| compound | space group | method | volume [Å³/atom] | experiment |
|---|---|---|---|---|
| ZrTi$_{5}$N$_{5}$ | Cm | r²SCAN | 10.8 | - |
| strontium dibromide | P$\bar{3}$m1 | r2SCAN+rVV10 | 36.6 | SrBr2 (P4/n): volume = 32.22 Å³/atom (diffraction) |